DFT results

Compound; Symmetry; Case; Functional; Result; experiment
B20 CoGe; P213; at 20 GPa; SevenNet-0 (machine-learned potential); lowest q = 0 optical phonon frequency ν_opt (minus sign if imaginary) 126.5 cm⁻¹; -
trigonal Ga3InTe2Se2; P3m1; -2% uniaxial strain along [0001]; PBE+D3(BJ); lowest q = 0 optical phonon frequency ν_opt (minus sign if imaginary) 23.50 cm⁻¹; -
cubic SnZn4SiO8; F-43m; -; SevenNet-0+D3(BJ) (machine-learned potential); lowest q = 0 optical phonon frequency ν_opt (minus sign if imaginary) 83.08 cm⁻¹; -
LiNbO3-type MgSiO3; -; +1.5% uniaxial strain along [0001]; PBE; "lowest q = 0 optical phonon frequency ν_opt (minus sign if imaginary) 273.1 cm⁻¹; ε_∞ (isotropic average) 3.381; long-wavelength refractive index n_∞ averaged over polarisation directions 1.839; extraordinary minus ordinary refractive index 0.019"; "unstrained MgSiO3 (Pbca): electronic permittivity = 2.76 (along a, 60 K, polarised infrared reflectance); unstrained MgSiO3 (enstatite): refractive index = 1.65 (approximate average index); unstrained MgSiO3 (enstatite, Pbca): size of the birefringence = 0.009 (single crystal, at 589 nm, natural mineral, gamma minus alpha)"